formula  symmetry  observed  method  volume per atom [Å^3/atom]
MgSc3Hf2N6  C2/m  -  r²SCAN  11.3
In6SnBi  P4/mmm  -  r²SCAN  27.4
Li2Sr2Al(PO4)3  P2_1/c  volume 11.78 Å³/atom (293 K, diffraction)  r²SCAN  11.7
Pb3GeBr8  R-3m  -  r2SCAN+rVV10  33.5
CsRbReO4  I-4  -  r2SCAN+rVV10  28.1
C4H6EuN3O7  P3_221  volume 10.13 Å³/atom (293 K, diffraction)  r2SCAN+rVV10  10.2
K4CeHo3O8  R-3m  -  r2SCAN+U  16.3
ScInSn  Cmcm  -  r²SCAN  23.2